Calculated properties

With DFT (r2SCAN), we obtain for TiPt8Cu2 [C2/m] an absorption cross section per unit volume of a small sphere in water from 400 to 700 nm of 10 μm²/μm³ and an absorption cross section per unit volume of a small sphere in water from 700 to 1350 nm of 2.7 μm²/μm³. With r²SCAN+rVV10 shifted to the HSE06 gap, we obtain for HgFr<sub>2</sub>Se [#225] a RI (long-wavelength limit) of 2.45, an ε<sub>∞</sub> of 5.99, a RI at 589 nm of 2.89, a photon energy hν at the 1 per micron onset of direct absorption of 2.49 eV, a theoretical offset of the absorption onset above the band gap of 0.22 eV and a photon energy hν at the 10 per micron onset of direct absorption of 2.53 eV. Calculations on Ni3Sb2Te2 [C2/m] with DFT (r2SCAN) yield a volume of 20 Å^3/atom. With DFT (r2SCAN), we obtain for AlGaGe [#216] a DOS(E<sub>F</sub>) of 0.17 per eV per atom. With DFT (r2SCAN), we obtain for NiCoB [#69] a plasma frequency of 2.94 eV, an RMS Fermi velocity of 2.31 ×10⁵ m/s, a ρ<sub>0</sub> × λ of 14.3 ×10⁻¹⁶ Ω m², a lowest free-carrier plasma energy of 2.39 eV, a Drude plasma energy (maximum over directions) of 3.58 eV and a ρ<sub>0λ</sub> along the best axis of 10.8 ×10⁻¹⁶ Ω m². With DFT (r2SCAN), we obtain for Ti<sub>2</sub>HfP [#63] a Hf 5d orbital occupancy per atom of 3.2, a centroid of the occupied Hf 5d PDOS (E<sub>F</sub> = 0) of -1.74 eV, a Ti 3d orbital occupancy per atom of 2.9, a centroid of the occupied Ti 3d PDOS (E<sub>F</sub> = 0) of -1.43 eV, a P 3p orbital occupancy per atom of 3.8 and a centroid of the occupied P 3p PDOS (E<sub>F</sub> = 0) of -4.33 eV. Calculations on BiCaO<sub>3</sub> [#146] with DFT (r2SCAN) yield an average QTAIM atomic volume of Ca of 12.2 Å³, an average QTAIM atomic volume of Bi of 16.2 Å³ and an average QTAIM atomic volume of O of 15.2 Å³. With DFT (r2SCAN), we obtain for YZn3 [Pmmn] a volume of 18 Å^3/atom. In experiments on YZn3 (Pnma), the volume is 18.62 Å³/atom (diffraction). With DFT (r2SCAN), we obtain for Tl<sub>11</sub>Cd<sub>2</sub>Cs<sub>5</sub> [#38] a mean net atomic charge of Cs from Bader analysis of 0.67 e, a mean net atomic charge of Cd from Bader analysis of -0.04 e and a mean net atomic charge of Tl from Bader analysis of -0.30 e. Calculations on Ni<sub>5</sub>Eu [#191] with DFT (r2SCAN) yield a Eu 5d PDOS at E<sub>F</sub> (states/eV/Eu atom) of 0.22, a Eu 4f PDOS at E<sub>F</sub> (states/eV/Eu atom) of 3.08 and a Ni 3d PDOS at E<sub>F</sub> (states/eV/Ni atom) of 0.99. Calculations on In<sub>2</sub>CuSeS<sub>3</sub> [#1] with DFT (r2SCAN) yield an average QTAIM atomic volume of Cu of 13.9 Å³, an average QTAIM atomic volume of In of 19.3 Å³, an average QTAIM atomic volume of Se of 31.2 Å³ and an average QTAIM atomic volume of S of 28.6 Å³. With r²SCAN shifted to the HSE06 gap, we obtain for Na4Pu3AsS8 [R-3m] a RI (long-wavelength limit) of 2.47, an ε<sub>∞</sub> of 6.11, a RI at 589 nm of 2.75, a birefringence in the long-wavelength limit of 0.333, a Δn(589 nm) of 0.556 and a photon energy hν at the 1 per micron onset of direct absorption of 2.28 eV. With DFT (r2SCAN), we obtain for Al<sub>2</sub>RuSc [#11] a real permittivity ε′ at 633 nm of 0.24 and an ε<sub>2</sub> at 633 nm of 20. Calculations on Sc<sub>2</sub>SrF<sub>8</sub> [#12] with r²SCAN shifted to the HSE06 gap yield a RI (long-wavelength limit) of 1.58, an ε<sub>∞</sub> of 2.48, a RI at 589 nm of 1.59, a birefringence in the long-wavelength limit of 0.031, a Δn(589 nm) of 0.032 and a reciprocal dispersive power of 84. With DFT (r2SCAN), we obtain for Au<sub>3</sub>Pd<sub>2</sub>Np [#44] an E<sub>f</sub> of -0.6 eV per atom. Calculations on NbSbO4 [Cm] with r²SCAN shifted to the HSE06 gap yield a RI (long-wavelength limit) of 2.11, an ε<sub>∞</sub> of 4.47, a RI at 589 nm of 2.18, a birefringence in the long-wavelength limit of 0.096, a Δn(589 nm) of 0.111 and a reciprocal dispersive power of 24. Experimentally, NbSbO4 (stibiocolumbite, Pna21) has a refractive index of 2.4588 (at 589 nm, greatest principal value, natural mineral, may contain Ta). With DFT (r2SCAN), we obtain for Pt<sub>4</sub>Rh<sub>3</sub>Ni<sub>2</sub> [#12] a V<sub>zz</sub>(Ni) of -0.85 ×10²¹ V/m², a (V<sub>xx</sub> − V<sub>yy</sub>)/V<sub>zz</sub> at the Ni site of 0.87, an unsigned quadrupole coupling constant (QCC) of Ni of 3.35 MHz and a maximum nickel nuclear quadrupole resonance (NQR) frequency of 1.87 MHz. Calculations on C18H12N2O2Pt [P21/c] with hybrid DFT (HSE06) yield a theoretical bandgap of 2.3 eV. With r²SCAN+rVV10, we obtain for CuYBaTeSe<sub>2</sub> [#63] (remark: elastically unstable) an elastic constant C<sub>44</sub> of -17.9 GPa, an elastic constant C<sub>55</sub> of 26.9 GPa and an elastic constant C<sub>66</sub> of 37.4 GPa. With DFT (r2SCAN), we obtain for Au<sub>6</sub>Pt<sub>6</sub>Sr [#71] a DOS(E<sub>F</sub>) of 0.50 per eV per atom. With r²SCAN+rVV10, we obtain for CrKAs<sub>2</sub>OSe<sub>6</sub> [#5] a volume of 27 Å^3/atom. With r²SCAN+rVV10, we obtain for C<sub>10</sub>H<sub>22</sub>Cl<sub>4</sub>N<sub>2</sub>Pd [#14] a m<sub>h</sub>* along c of 5.0 m_0 and a hole effective mass along the b axis of 11 m_0. Calculations on 2H-vanadium disulfide with r²SCAN+rVV10 yield a V<sub>zz</sub>(V) of -5.98 ×10²¹ V/m², a (V<sub>xx</sub> − V<sub>yy</sub>)/V<sub>zz</sub> at the V site of 0.00, an unsigned quadrupole coupling constant (QCC) of V of 7.51 MHz, a maximum vanadium nuclear quadrupole resonance (NQR) frequency of 1.61 MHz, a V<sub>zz</sub>(S) of -5.23 ×10²¹ V/m² and a (V<sub>xx</sub> − V<sub>yy</sub>)/V<sub>zz</sub> at the S site of 0.00. With DFT (r2SCAN), we obtain for Ni<sub>2</sub>ScYSb<sub>2</sub> [#6] an elastic constant C<sub>46</sub> of -0.2 GPa.